C6H4N2O2S (P21/c): theory against experiment

Volume
- calculated, r2SCAN+rVV10: 11.34 Å³/atom
- measured: 11.74 Å³/atom (100 K, diffraction)